First-principles data

PET-MAD-S 1.6 (machine-learned potential) predicts that rhombohedral Ga3BP4 (R3m) (ε_[0001] = -1%, uniaxial) has a ΔE vs. the undeformed cell of 1.135 meV per atom and a uniaxial stress σ (positive in tension) of -2.022 GPa.
DFT-r2SCAN predicts that rhombohedral Co4P4SeS3 (R3) has a harmonic average of the effective mass of holes over crystal directions of 0.469 m₀, a max. Γ phonon freq. (computed cell) of 470.2 cm^-1 and an enthalpy of mixing ΔH_mix from the P213 end members CoPSe and CoPS of 11.39 meV per atom.
sX-LDA gives orthorhombic Hf2N2S (Immm) (ε_[010] = -2.4%, uniaxial) a calculated min. direct gap of 2.768 eV.
DFT-HSE06 gives orthorhombic Mg2ZnCdSn2O8 (Imm2) a lowest optical phonon frequency at Γ (imaginary shown as negative) of 120.7 cm^-1.
DFT-HSE06 predicts that CuGa3Bi2Se2 (P-4m2) has a stiffness matrix element C33 of 69.53 GPa, a stiffness matrix element C44 of 33.22 GPa, a ν_H of 0.280, a polycrystalline longitudinal sound velocity of 3.627 km s⁻¹, a polycrystalline shear wave velocity of 2.004 km s⁻¹ and a Debye temperature from elastic wave velocities of 221.8 K.
DFT-HSE06 predicts that rhombohedral Fe5CoTe6 (R-3) has a calculated energy band gap of 0.00 eV.
DFT (LDA) gives Cu3TaS3Te (R3m) (+3.38% shear strain between [0001] and [1-100]) a ΔE vs. the undeformed cell of 2.833 meV per atom and a shearing stress of 1.303 GPa.
BLYP predicts that Ti4MgC2P (P-6m2) has an electronic density of states near the Fermi level (within about 0.2 eV) of 0.793 states/eV per atom.
optB88-vdW gives orthorhombic Ba2CuS3 (Immm) a lowest optical phonon frequency at Γ (imaginary shown as negative) of 61.09 cm^-1.
DFT-PBEsol gives orthorhombic Ca2GaSi (Amm2) an electron-phonon coupling strength λ of 0.206 and an electron mean free path (EMFP) at room temperature of 9.067 nm.
PET-MAD-S 1.6 (machine-learned potential) predicts that Si2CGe (Pmm2) (-0.75% uniaxial strain along [010]) has a V/N of 15.4 Å³ per atom.
DFT-PBEsol predicts that m-HfO2 (4 GPa) (remark: without LO-TO splitting) has a maximum zone-center phonon frequency (no LO-TO splitting) of 777 cm^-1. Measurements on HfO2 (P21/c) at ambient pressure find a highest zone-centre phonon of 773 cm⁻¹ (Raman scattering).
PET-OMat-S (machine-learned potential) gives trigonal In3GaNAs3 (P3m1) a V/N of 24.6 Å³ per atom.
DFT-PBEsol gives triclinic BeCdZn4S2TeSe3 (P1) a bulk elastic modulus of 65 GPa.
DFT-HSE06 gives monoclinic Zn5S3Te2 (C2) (ε_[010] = +3%, uniaxial) (remark: without LO-TO splitting) a maximum zone-center phonon frequency (no LO-TO splitting) of 302 cm^-1.
DFT-PBEsol gives rhombohedral CsRbHBr (R3m) a static k value of 7.2.
DFT-PBEsol gives tetragonal Sr3CaBr8 (I4/mmm) (ε_[001] = -1.5%, uniaxial) (remark: without LO-TO splitting) a maximum zone-center phonon frequency (no LO-TO splitting) of 155 cm^-1.
GAM gives tetragonal Zr2Ni2AlSb (I-42d) a ΔH_f of -0.27 eV per atom.
DFT-HSE06 gives rock-salt BaO (Fm-3m) (+1.5% shear strain between [001] and [110]) an average distance from each atom to its closest neighbor of 2.765 angstrom, a d_min(Ba–first shell) of 2.765 angstrom and a first-shell Ba bond distance (max.) of 2.765 angstrom.
DFT (LDA) predicts that V3Ru (Pm-3n) has a calculated energy band gap of 0.00 eV.
DFT-r2SCAN gives rhombohedral SnGe3SSe3 (R3m) (remark: doubtful: it relaxed to a cell whose proportions differ from the given one's by over 8%) a V/N of 24.2 Å³ per atom.
WC gives orthorhombic CsH2I (Pmmn) a V/N of 29.9 Å³ per atom.
DFT-HSE06 gives TaIn2F8 (C2/m) (remark: doubtful: it includes the strain energy of another functional's geometry) a ΔH_f of -2.71 eV per atom.
HISS gives orthorhombic TaVNi6 (Cmmm) (ε_[100] = +1%, uniaxial) a V/N of 11.3 Å³ per atom.
PET-MAD-S 1.6 (machine-learned potential) gives rhombohedral KNa4F5 (R-3m) a Hill-averaged shear modulus G_H of 29.28 GPa, a modulus of elasticity (Hill average) of 72.83 GPa, a stiffness matrix element C11 of 82.35 GPa, a stiffness matrix element C12 of 25.80 GPa, a stiffness matrix element C13 of 32.51 GPa and a stiffness matrix element C33 of 79.70 GPa.
DFT (LDA) predicts that tetragonal MgInBr2Cl (P4/mmm) has a harmonic average of the effective mass of holes over crystal directions of 0.463 m₀, a Hill-averaged shear modulus G_H of 19.74 GPa, a modulus of elasticity (Hill average) of 50.47 GPa, a stiffness matrix element C11 of 68.22 GPa and a stiffness matrix element C12 of 19.17 GPa.
SevenNet-0 (machine-learned potential) gives tetragonal NaClF (I4/mmm) a ΔH_f of -1.75 eV per atom.
DFT-PBEsol gives orthorhombic BeCdSe2 (Pmc21) a bulk elastic modulus of 63 GPa.
GW (G₀W₀@PBE) gives rock-salt NaBr (Fm-3m) (ε_[110] = -2%, uniaxial) a calculated min. direct gap of 6.724 eV. Experiment gives unstrained NaBr (NaCl structure, Fm-3m) a band gap of 7.5 eV (approximate value).
DFT-r2SCAN predicts that triclinic Cd2Mg3ZnTe6 (P1) has a bulk elastic modulus of 40 GPa.
DFT-r2SCAN predicts that trigonal CaSn2 (P-3m1) (remark: without LO-TO splitting) has a maximum zone-center phonon frequency (no LO-TO splitting) of 163 cm^-1.
DFT (LDA) predicts that VWTaRu (F-43m) has an electronic density of states near the Fermi level (within about 0.2 eV) of 0.762 states/eV per atom, a Hill-averaged shear modulus G_H of 116.4 GPa, a modulus of elasticity (Hill average) of 306.8 GPa, a stiffness matrix element C11 of 464.3 GPa, a stiffness matrix element C12 of 189.4 GPa and a stiffness matrix element C44 of 104.2 GPa.